Crystal	Symmetry	Case	Theory	Remark	Result	experiment
Ba1 O6 Ru1 Sr1 Ti1	P4mm	-	LDA	-	density of states within about 0.2 eV of the Fermi level 0.395 states/eV per atom	-
ordered Sn$_{0.25}$Ge$_{0.75}$Se	Pm	-	PBE	-	mean electron mass 0.22 m_e	-
ordered TiS$_{1.75}$Se$_{0.25}$	P3m1	-	rev-vdW-DF2	-	density of states within about 0.4 eV of the Fermi level 0.309 states/eV per atom	-
Ta1 W1	P2/m	+1% uniaxial strain parallel to [100]	EAM (force field)	-	energy relative to the unstrained cell 1.578 meV/atom; uniaxial stress, positive in tension 2.982 GPa	-
Rh	-	-	PBE	-	elastic constant C44 184.0 GPa; Poisson's ratio (Hill average) 0.253; longitudinal speed of sound in a polycrystal 6.162 km/s; transverse speed of sound in a polycrystal 3.542 km/s; elastic Debye temperature 485.1 K	C44 184 GPa (fcc, 300 K), Poisson's ratio 0.27, longitudinal speed of sound 6190 m/s, or 6.19 km/s (fcc, 293 K), transverse speed of sound 3465 m/s (polycrystal, 293 K), Debye temperature 480 K (fcc)
TaC	R3m	-	r²SCAN	-	energy of formation -0.22 eV/atom	TaC (Fm-3m): formation enthalpy -35 kcal/mol (298 K)
Hf3Ni2Si3	Cmcm	+1% biaxial strain in the (001) plane	LDA	-	lattice constant a 3.821 Å; lattice constant b 9.770 Å; lattice constant c 12.65 Å; density 10.37 g/cm³; mean distance to the nearest neighbour 2.426 Å; shortest distance from Si to its first shell of neighbours 2.258 Å	Hf3Ni2Si3 (Cmcm): a = 3.831, b = 9.862, c = 13.003 Å (diffraction, on the paper's own axes); unstrained Hf3Ni2Si3 (orthorhombic, Cmcm): density 9.97 g/cm³ (X-ray density, X-ray diffraction)
ordered InP$_{0.5}$Sb$_{0.5}$	P3m1	-	LDA (VWN)	-	density of states within about 0.2 eV of the Fermi level 0.067 states/eV per atom	-
Be1 Co2 O3	Imm2	-	PBE	-	net moment 0.00 μB/atom	-
O6 Sn1 Sr2 Ti1	P4/mmm	sheared by +6.75% between the [110] and [001] axes	PBEsol	-	mean electron mass 0.41 m_e	-
wurtzite GaAs	P63mc	+0.75% biaxial strain in the (0001) plane	PET-OMAD-S (machine-learned potential)	-	lowest optical phonon at the zone centre (negative if imaginary) 53.31 cm⁻¹	-
As1 In6 P5	C222	-1.6% biaxial strain parallel to (001)	PET-MAD-S 1.6 (machine-learned potential)	-	energy relative to the unstrained cell 3.372 meV/atom; mean in-plane stress, positive in tension -1.306 GPa	-
Mo1 N2 Nb1	P-6m2	-	PET-OMat-S (machine-learned potential)	-	elastic constant C44 184.0 GPa	-
Hf1 O6 Ru1 Sr2	P4/mbm	-	PBEsol	doubtful: it includes the strain energy of another functional's geometry	energy relative to the I4/m order 10.47 meV/atom	-
Cu1 Ni1 O4	-	freestanding sheet, in-plane strain: +3%, biaxial	r²SCAN	-	largest spin moment on one atom 0.360 μB; energy relative to the unstrained cell 19.75 meV/atom; mean in-plane stress, positive in tension 4.339 N/m	-
Ge1 Si1 Ta1	P3$_2$12	-	r²SCAN	-	energy of formation -0.30 eV/atom	-